* AlBP2 (space group R3m), at 4.5 GPa: r2SCAN meta-GGA computed smallest valence-to-conduction band gap at the same k-point 1.965 eV
* 1T-SnSe2, +3% shear deformation between [11-20] and [1-100]: DD-r2SCANH computed smallest valence-to-conduction band gap at the same k-point 2.110 eV; vs lab value: unstrained SnSe2 (CdI2 type, P-3m1): smallest direct gap = 1.97 eV (single crystal, 77 K, allowed direct transitions, optical absorption edge)
* AgGaSTe (space group I212121, no. 24): rev-vdW-DF2 computed smallest valence-to-conduction band gap at the same k-point 0.452 eV
* ordered Mg0.75Zn0.25O (space group P4/nmm, no. 129), under biaxial strain of -1.5% in the (001) plane: HSE06 hybrid DFT computed smallest valence-to-conduction band gap at the same k-point 5.437 eV
* TeO2 (space group P212121, no. 19): HSE06 hybrid DFT computed smallest valence-to-conduction band gap at the same k-point 4.454 eV; vs lab value: TeO2 (alpha-TeO2 (paratellurite), P41212): smallest direct gap = 3.79 eV (powder, diffuse reflectance spectroscopy)
* Pb3GeSe4 (space group P4/mmm, no. 123), using the Pb3SnSe4 cell parameters: HSE06 hybrid DFT computed smallest valence-to-conduction band gap at the same k-point 0.692 eV
* ordered Hg0.375Zn0.625S0.625Se0.375 (space group P3m1, no. 156): HSE06 hybrid DFT computed smallest valence-to-conduction band gap at the same k-point 0.761 eV, mh* (harmonic average over directions) 0.386 m_0
* Ba2LaBiO6 (space group R-3, no. 148): TM computed smallest valence-to-conduction band gap at the same k-point 2.448 eV; vs lab value: Ba2LaBiO6 (monoclinic double perovskite, C2/m): optical gap = 1.77 eV (powder, diffuse reflectance)
* KSrP (space group R-3m): GW (G0W0 from r2SCAN) computed smallest valence-to-conduction band gap at the same k-point 1.661 eV
* ordered In0.25Al0.25Ga0.5P (space group Amm2, no. 38), using the InAlGa2As4 cell parameters: HSE06 hybrid DFT computed smallest valence-to-conduction band gap at the same k-point 1.541 eV
* BaPdO3 (space group C2/m, no. 12): WC computed smallest valence-to-conduction band gap at the same k-point 1.660 eV
* NaGeP (space group P3m1, no. 156): GW (G0W0 from HSE06) computed smallest valence-to-conduction band gap at the same k-point 2.589 eV
* TiWO5 (space group Amm2, no. 38): HSE06 hybrid DFT (remark: doubtful) computed smallest valence-to-conduction band gap at the same k-point 1.198 eV
* Na2AcYSe4 (space group P2/m, no. 10): DD-RSH-CAM computed smallest valence-to-conduction band gap at the same k-point 3.441 eV
* BiCuO2 (space group P63/mmc), on the lattice of YCuO2: evGW0@r2SCAN computed smallest valence-to-conduction band gap at the same k-point 2.259 eV
* In3Ga2P2Sb3 (space group R3m), +1% uniaxial strain along [0001]: B3PW91 (remark: doubtful: the run may have ended in a false, metastable or unconverged electronic or spin state) computed smallest valence-to-conduction band gap at the same k-point 0.472 eV
* ordered Al0.25In0.75P0.5As0.25Sb0.25 (space group P1, no. 1): HSE06 hybrid DFT computed smallest valence-to-conduction band gap at the same k-point 1.201 eV
* LuMoO4I (space group C2/m, no. 12): B3LYP computed smallest valence-to-conduction band gap at the same k-point 1.973 eV, Voigt–Reuss–Hill shear modulus 25.88 GPa, modulus of elasticity (Hill average) 68.82 GPa, Poisson's ratio (Voigt–Reuss–Hill average) 0.330, isotropic aggregate VP 4.259 km s⁻¹, transverse wave speed cT in a polycrystalline solid 2.148 km s⁻¹
* ordered K0.5Na0.5ZnSb (space group P-3m1, no. 164): DD-PBE0 computed smallest valence-to-conduction band gap at the same k-point 1.010 eV
* Rb2K2Sr3CaSb4 (space group Fmm2): DD-r2SCANH computed smallest valence-to-conduction band gap at the same k-point 2.542 eV
* ZrSSe (space group Pmn21, no. 31): DFT-LDA computed smallest valence-to-conduction band gap at the same k-point 0.584 eV
* HfHgSe2 (space group R-3m): r2SCAN meta-GGA computed smallest valence-to-conduction band gap at the same k-point 0.834 eV
* Cu5InF8 (space group I-4, no. 82): HISS (remark: doubtful) computed smallest valence-to-conduction band gap at the same k-point 2.847 eV
* Ge2BiSbTe5 (space group R3m, no. 160): DFT-LDA computed smallest valence-to-conduction band gap at the same k-point 0.241 eV
* TaFe2Ga (space group Fm-3m): r2SCAN meta-GGA computed smallest valence-to-conduction band gap at the same k-point 0.445 eV
* YGaCO (space group R-3m, no. 166): HSE06 hybrid DFT computed smallest valence-to-conduction band gap at the same k-point 2.613 eV
* CuCd2GaSe4 (space group I-4, no. 82), using the CuCd2GaS4 cell parameters: HSE06 hybrid DFT computed smallest valence-to-conduction band gap at the same k-point 1.696 eV
* ordered In0.75Al0.25P (space group I-42m, no. 121): HISS+SOC computed smallest valence-to-conduction band gap at the same k-point 2.366 eV; vs lab value: In0.75Al0.25P (alloy, P63mc): band gap = 2.05 eV (nanostructure, 300 K, cathodoluminescence)
* CuGa3As2Te2 (space group P-4m2, no. 115), (110) plane strained biaxially by +1%, remaining dimensions unchanged: GW (G0W0 from r2SCAN) computed smallest valence-to-conduction band gap at the same k-point 0.558 eV
* ScAl2N3 (space group P3m1, no. 156): HSE06 hybrid DFT computed smallest valence-to-conduction band gap at the same k-point 4.254 eV
* Al2BP3 (space group Imm2), +2.25% biaxial strain in the (001) plane: DD-r2SCANH computed smallest valence-to-conduction band gap at the same k-point 2.028 eV
* BiSeBr (space group P63mc, no. 186), under biaxial strain of +2.25% in the (0001) plane: RS-DDH+SOC computed smallest valence-to-conduction band gap at the same k-point 1.152 eV; vs lab value: BiSeBr (Pnma): smallest direct gap = 1.54 eV (film, room-temperature photoluminescence peak)